Relaxed structures from a DFT study of interstitial Cu in Te (P3121)

They can include metastable forms and reference structures, such as a clean host or a free molecule. Learned potentials proposed many of the starting structures, and made any amorphous part.

A periodic cell (CuTe54, net moment 1 μB), relaxed in HSE06:
55
Lattice="-13.4167 0 0 -6.7084 -11.6192 0 -6.7084 3.8731 11.8911" pbc="T T T"
Te -9.562 -8.75 0.039
Te -16.225 -4.895 0.006
Te -11.784 -4.941 0.032
Te -7.29 -4.928 0.013
Te -5.088 -0.978 0.009
Te -0.633 -1.048 0.012
Te -18.403 -8.816 0.053
Cu -15.94 -9.948 0.429
Te -7.738 -7.742 2.018
Te -14.499 -3.859 1.992
Te -10.033 -3.863 1.98
Te -5.551 -3.877 1.979
Te -12.306 -0.029 2.006
Te -7.878 0.008 2.027
Te -3.345 0.028 1.987
Te -16.579 -7.656 2.11
Te -12.084 -7.615 2.197
Te -16.219 -2.869 3.949
Te -11.744 -2.875 3.945
Te -7.27 -2.905 3.936
Te -5.055 1.042 3.944
Te -18.435 -6.742 3.974
Te -13.956 -6.692 3.993
Te -9.402 -6.701 3.971
Te -14.001 0.985 3.965
Te -9.57 0.987 4.005
Te -22.949 -8.79 5.933
Te -20.703 -4.946 5.934
Te -11.777 -4.933 5.944
Te -5.073 -1.021 5.945
Te -18.482 -8.771 5.982
Te -14.074 -8.777 5.958
Te -16.259 -4.913 5.963
Te -14.022 -1.053 5.973
Te -9.552 -1.051 5.979
Te -21.191 -7.78 7.898
Te -12.343 -7.762 7.936
Te -10.016 -3.905 7.917
Te -18.968 -3.829 7.902
Te -16.77 0.017 7.926
Te -7.815 0.06 7.922
Te -16.757 -7.724 7.964
Te -14.524 -3.881 7.954
Te -12.285 -0.02 7.952
Te -23.054 -6.809 9.732
Te -20.722 -2.767 9.785
Te -18.497 -6.675 9.896
Te -14.031 -6.738 9.913
Te -16.23 -2.861 9.91
Te -11.695 -2.926 9.909
Te -18.502 0.976 9.893
Te -13.999 0.987 9.903
Te -9.535 1.031 9.89
Te -20.533 -4.704 11.832
Te -16.372 2.815 11.846

A periodic cell (CuTe54, charge -1, net moment 2 μB), relaxed in HSE06:
55
Lattice="-13.4167 0 0 -6.7084 -11.6192 0 -6.7084 3.8731 11.8911" pbc="T T T"
Te -18.463 -8.734 0.009
Te -9.483 -8.718 0.022
Te -2.838 -4.881 0.006
Te -7.246 -4.821 0.017
Te -13.982 -1.009 0.018
Te -14.096 -8.913 0.082
Te -4.988 -0.914 0.064
Te -16.76 -7.67 2.002
Te -12.296 -7.672 1.963
Te -7.753 -7.669 2.002
Te -10.2 -3.988 1.955
Te -14.513 -3.843 1.992
Te -5.478 -3.804 1.976
Cu -8.619 -1.948 1.987
Te -12.186 0.019 1.98
Te -3.182 0.109 2.039
Te -7.547 0.345 2.176
Te -13.992 -6.71 3.941
Te -11.803 -2.89 3.948
Te -7.163 -2.789 3.947
Te -13.886 1.056 3.949
Te -18.47 -6.659 3.974
Te -9.462 -6.73 3.978
Te -16.201 -2.814 3.965
Te -9.497 1.135 3.983
Te -4.792 1.161 4.029
Te -9.523 -0.958 5.907
Te -22.932 -8.89 5.984
Te -18.473 -8.73 5.983
Te -13.99 -8.744 5.964
Te -16.232 -4.852 5.976
Te -11.774 -4.89 5.967
Te -18.507 -1.079 5.973
Te -13.965 -0.967 5.983
Te -20.763 -5.093 6.071
Te -12.239 -7.732 7.945
Te -19.047 -3.872 7.914
Te -14.477 -3.816 7.949
Te -10.005 -3.849 7.937
Te -16.819 -0.014 7.947
Te -7.783 0.019 7.935
Te -21.189 -7.778 7.973
Te -16.721 -7.688 7.958
Te -12.215 0.058 7.954
Te -18.687 0.868 9.819
Te -22.914 -6.821 9.921
Te -18.408 -6.657 9.922
Te -13.946 -6.713 9.901
Te -20.789 -2.952 9.887
Te -16.206 -2.808 9.891
Te -11.734 -2.814 9.884
Te -9.5 1.046 9.902
Te -13.975 1.099 9.879
Te -18.79 -1.236 11.746
Te -16.497 2.612 11.672

A periodic cell (CuTe54, charge -1), relaxed in HSE06:
55
Lattice="-13.4167 0 0 -6.7084 -11.6192 0 -6.7084 3.8731 11.8911" pbc="T T T"
Te -14.13 -8.958 0.032
Te -9.495 -8.745 0.033
Te -5.064 -8.737 0.012
Te -2.877 -4.869 0.002
Te -7.276 -4.816 0.003
Te -13.993 -1.011 0.015
Te -5.003 -0.907 0.084
Te -12.312 -7.674 1.948
Te -10.178 -3.905 1.916
Te -16.736 -7.694 1.998
Te -7.734 -7.691 1.997
Te -14.5 -3.864 1.978
Te -5.501 -3.808 1.981
Cu -8.567 -1.888 1.988
Te -12.125 0.006 1.975
Te -3.086 0.094 2.057
Te -7.514 0.367 2.276
Te -14.012 -6.743 3.932
Te -11.804 -2.882 3.922
Te -13.828 1.051 3.938
Te -9.466 -6.758 3.966
Te -18.438 -6.686 3.963
Te -16.174 -2.824 3.955
Te -7.164 -2.811 3.998
Te -9.57 1.098 3.976
Te -4.672 1.186 4.042
Te -14.014 -8.748 5.949
Te -11.821 -4.867 5.929
Te -9.601 -0.971 5.902
Te -22.848 -8.807 5.96
Te -18.487 -8.729 5.975
Te -20.747 -4.984 5.997
Te -16.239 -4.845 5.975
Te -18.395 -0.923 5.956
Te -13.968 -0.944 5.985
Te -12.255 -7.728 7.942
Te -19.044 -3.867 7.943
Te -14.469 -3.805 7.949
Te -10.036 -3.847 7.94
Te -7.847 0.017 7.934
Te -21.137 -7.674 8.005
Te -16.714 -7.68 7.969
Te -16.758 0.009 8.017
Te -12.203 0.087 7.967
Te -18.761 0.77 9.842
Te -22.945 -6.865 9.945
Te -13.947 -6.729 9.905
Te -20.911 -3.059 9.858
Te -16.212 -2.84 9.911
Te -11.754 -2.826 9.887
Te -13.972 1.113 9.915
Te -9.544 1.058 9.906
Te -18.396 -6.677 9.952
Te -18.829 -1.294 11.694
Te -16.513 2.524 11.651

A periodic cell (CuTe54, charge +1), relaxed in DD-RSH-CAM:
55
Lattice="-13.4167 0 0 -6.7084 -11.6192 0 -6.7084 3.8731 11.8911" pbc="T T T"
Te -9.564 -8.805 0.021
Te -7.316 -4.954 0.025
Te -11.767 -4.878 0.012
Te -2.828 -4.893 0.001
Te -5.076 -1.065 0.017
Te -0.629 -1.073 0.013
Te -18.446 -8.783 0.053
Cu -15.961 -9.922 0.521
Te -7.809 -7.761 2.005
Te -5.54 -3.89 1.999
Te -14.484 -3.843 1.995
Te -10.013 -3.837 1.994
Te -12.299 -0.031 2.013
Te -7.841 -0.03 2.024
Te -3.307 -0.001 1.995
Te -16.723 -7.628 2.084
Te -12.159 -7.626 2.051
Te -5.05 1.033 3.947
Te -18.516 -6.708 4.029
Te -13.988 -6.656 3.962
Te -9.53 -6.723 3.963
Te -7.279 -2.887 3.962
Te -16.237 -2.844 3.955
Te -11.764 -2.829 3.95
Te -14.018 1.001 3.969
Te -9.577 0.994 3.996
Te -22.967 -8.843 5.934
Te -14.052 -8.788 5.94
Te -18.489 -8.837 5.979
Te -20.715 -4.931 5.983
Te -16.253 -4.927 5.977
Te -11.786 -4.927 5.959
Te -14.038 -1.088 5.973
Te -9.584 -1.075 5.972
Te -18.49 -1.042 5.953
Te -21.157 -7.796 7.88
Te -16.704 -7.768 7.94
Te -12.283 -7.752 7.914
Te -10.016 -3.88 7.933
Te -18.922 -3.815 7.918
Te -16.714 0.016 7.931
Te -7.79 0.032 7.922
Te -14.493 -3.87 7.952
Te -12.259 -0.031 7.952
Te -22.975 -6.798 9.752
Te -20.669 -2.665 9.809
Te -18.444 -6.752 9.884
Te -13.996 -6.725 9.9
Te -16.238 -2.841 9.898
Te -11.735 -2.839 9.89
Te -13.996 0.991 9.909
Te -18.469 1.054 9.881
Te -9.534 1.056 9.893
Te -20.477 -4.711 11.816
Te -16.35 2.764 11.861

A periodic cell (CuTe54, net moment 1 μB), relaxed in DD-RSH-CAM:
55
Lattice="-13.4167 0 0 -6.7084 -11.6192 0 -6.7084 3.8731 11.8911" pbc="T T T"
Te -18.46 -8.797 0.043
Te -9.572 -8.783 0.023
Te -11.774 -4.907 0.017
Te -7.314 -4.942 0.014
Te -2.829 -4.899 0
Te -0.648 -1.063 0.005
Te -5.096 -1.025 0.002
Cu -15.976 -9.949 0.485
Te -7.744 -7.731 2.023
Te -5.525 -3.873 1.993
Te -14.469 -3.843 1.996
Te -10 -3.84 1.995
Te -12.275 -0.021 2.011
Te -7.822 -0.009 2.044
Te -3.301 0.02 1.993
Te -16.623 -7.633 2.108
Te -12.089 -7.609 2.122
Te -18.481 -6.729 4.001
Te -13.965 -6.669 3.981
Te -9.492 -6.71 3.962
Te -16.23 -2.86 3.954
Te -11.751 -2.854 3.955
Te -7.277 -2.895 3.956
Te -14.012 0.994 3.965
Te -9.57 0.98 4.007
Te -5.045 1.031 3.95
Te -9.57 -8.846 5.934
Te -20.731 -4.974 5.949
Te -11.801 -4.956 5.949
Te -5.089 -1.062 5.947
Te -18.51 -8.835 5.978
Te -14.076 -8.81 5.951
Te -16.284 -4.955 5.958
Te -14.05 -1.096 5.97
Te -9.588 -1.09 5.985
Te -21.166 -7.774 7.889
Te -12.299 -7.754 7.924
Te -16.712 -7.738 7.949
Te -9.997 -3.888 7.931
Te -18.922 -3.806 7.914
Te -16.722 0.03 7.933
Te -7.78 0.05 7.929
Te -14.497 -3.868 7.951
Te -12.257 -0.01 7.952
Te -23.025 -6.782 9.729
Te -20.689 -2.703 9.799
Te -18.478 -6.698 9.882
Te -14.031 -6.721 9.899
Te -11.723 -2.87 9.892
Te -16.231 -2.838 9.902
Te -18.502 1.037 9.874
Te -14.005 1.007 9.9
Te -9.543 1.057 9.887
Te -20.507 -4.698 11.845
Te -16.362 2.776 11.854

A periodic cell (CuTe54, charge -1, net moment 2 μB), relaxed in DD-RSH-CAM:
55
Lattice="-13.4167 0 0 -6.7084 -11.6192 0 -6.7084 3.8731 11.8911" pbc="T T T"
Te -14.123 -8.941 0.042
Te -5.076 -8.777 0.01
Te -9.49 -8.736 0.028
Te -7.257 -4.833 0.031
Te -14.016 -1.033 0.021
Te -4.988 -0.928 0.062
Te -12.284 -7.658 1.948
Te -10.237 -4.015 1.947
Te -16.732 -7.686 1.99
Te -7.711 -7.668 2.006
Te -14.51 -3.839 1.986
Te -5.434 -3.814 1.996
Cu -8.601 -1.991 2.01
Te -12.17 0.021 1.985
Te -3.142 0.121 2.048
Te -7.52 0.334 2.162
Te -14.01 -6.69 3.933
Te -11.831 -2.871 3.949
Te -18.461 -6.679 3.969
Te -9.469 -6.699 3.962
Te -16.215 -2.804 3.971
Te -7.114 -2.814 4.009
Te -13.904 1.06 3.957
Te -9.497 1.122 3.982
Te -4.818 1.213 4.004
Te -9.535 -0.99 5.923
Te -22.966 -8.893 5.952
Te -18.493 -8.8 5.984
Te -14.011 -8.763 5.956
Te -20.763 -5.103 6.048
Te -16.258 -4.909 5.98
Te -11.815 -4.914 5.956
Te -18.488 -1.073 5.995
Te -13.992 -1.023 5.999
Te -12.223 -7.701 7.94
Te -18.992 -3.873 7.921
Te -10 -3.825 7.93
Te -21.165 -7.734 7.961
Te -16.691 -7.688 7.958
Te -14.455 -3.813 7.953
Te -16.77 0.025 7.958
Te -7.74 0.047 7.953
Te -12.186 0.059 7.964
Te -18.688 0.93 9.825
Te -22.938 -6.768 9.904
Te -13.958 -6.681 9.894
Te -18.401 -6.645 9.926
Te -20.804 -2.925 9.867
Te -16.2 -2.789 9.902
Te -11.755 -2.786 9.876
Te -13.967 1.115 9.898
Te -9.512 1.088 9.897
Te -18.825 -1.281 11.738
Te -16.513 2.624 11.683
Te -9.576 -1.036 11.886

A periodic cell (CuTe54, charge -1), relaxed in DD-RSH-CAM:
55
Lattice="-13.4167 0 0 -6.7084 -11.6192 0 -6.7084 3.8731 11.8911" pbc="T T T"
Te -14.137 -8.944 0.008
Te -9.505 -8.756 0.036
Te -5.085 -8.768 0.013
Te -7.277 -4.835 0.017
Te -0.611 -1.03 0.014
Te -5.011 -0.927 0.073
Te -10.194 -3.943 1.939
Te -16.709 -7.696 1.996
Te -7.703 -7.686 2.011
Te -12.269 -7.644 1.952
Te -14.492 -3.856 1.982
Te -5.448 -3.814 2.001
Cu -8.543 -1.941 1.98
Te -12.099 0.014 1.993
Te -3.066 0.109 2.064
Te -7.491 0.372 2.213
Te -14.03 -6.716 3.921
Te -11.842 -2.872 3.932
Te -18.446 -6.694 3.964
Te -9.472 -6.741 3.976
Te -16.193 -2.811 3.963
Te -7.133 -2.849 4.04
Te -13.849 1.052 3.955
Te -9.549 1.104 3.955
Te -4.749 1.194 4.029
Te -22.916 -8.864 5.936
Te -14.041 -8.768 5.933
Te -11.853 -4.897 5.934
Te -9.603 -0.989 5.902
Te -18.496 -8.78 5.967
Te -20.751 -5.042 6.027
Te -16.261 -4.878 5.977
Te -18.418 -0.959 5.979
Te -13.987 -0.982 5.997
Te -12.243 -7.72 7.944
Te -18.978 -3.863 7.945
Te -10.02 -3.831 7.942
Te -7.794 0.039 7.944
Te -21.122 -7.683 7.978
Te -16.679 -7.679 7.968
Te -14.438 -3.802 7.957
Te -16.73 0.031 8.014
Te -12.166 0.088 7.98
Te -20.89 -3.002 9.841
Te -18.763 0.838 9.842
Te -22.959 -6.804 9.914
Te -18.395 -6.662 9.945
Te -13.965 -6.707 9.909
Te -16.215 -2.816 9.909
Te -11.776 -2.812 9.887
Te -13.975 1.125 9.918
Te -9.563 1.084 9.896
Te -16.525 2.587 11.632
Te -18.842 -1.286 11.711
Te -9.604 -1.015 11.88

A periodic cell (CuTe54, charge +1), relaxed in r2SCAN+rVV10:
55
Lattice="-13.4167 0 0 -6.7084 -11.6192 0 -6.7084 3.8731 11.8911" pbc="T T T"
Te -18.412 -8.832 0.048
Te -9.567 -8.816 0.022
Te -7.318 -4.965 0.025
Te -11.779 -4.899 0.012
Te -2.838 -4.909 0.005
Te -5.091 -1.07 0.021
Te -0.641 -1.082 0.013
Cu -15.955 -9.928 0.514
Te -7.786 -7.76 1.999
Te -5.53 -3.885 2.002
Te -14.475 -3.845 1.995
Te -10.002 -3.833 1.989
Te -12.29 -0.035 2.018
Te -7.84 0.016 2.017
Te -3.3 0.004 1.992
Te -16.683 -7.665 2.074
Te -12.158 -7.642 2.059
Te -5.055 1.039 3.945
Te -18.51 -6.705 4.008
Te -9.531 -6.715 3.959
Te -13.996 -6.645 3.96
Te -7.286 -2.866 3.957
Te -16.241 -2.828 3.95
Te -11.771 -2.821 3.95
Te -14.031 1.014 3.964
Te -9.582 1.006 4.007
Te -22.985 -8.852 5.939
Te -14.048 -8.798 5.933
Te -18.499 -8.843 5.975
Te -20.719 -4.939 5.984
Te -16.261 -4.936 5.974
Te -11.792 -4.941 5.961
Te -18.494 -1.053 5.953
Te -14.047 -1.095 5.974
Te -9.586 -1.088 5.967
Te -21.146 -7.797 7.889
Te -16.691 -7.765 7.94
Te -12.277 -7.749 7.918
Te -10.011 -3.866 7.929
Te -18.91 -3.815 7.925
Te -16.702 0.013 7.937
Te -7.776 0.037 7.921
Te -14.481 -3.869 7.954
Te -12.245 -0.032 7.956
Te -22.974 -6.757 9.771
Te -20.687 -2.667 9.806
Te -18.453 -6.741 9.88
Te -13.994 -6.709 9.903
Te -16.239 -2.831 9.901
Te -11.74 -2.837 9.895
Te -13.999 1.003 9.912
Te -18.474 1.064 9.884
Te -9.542 1.064 9.892
Te -20.52 -4.741 11.826
Te -16.359 2.777 11.859
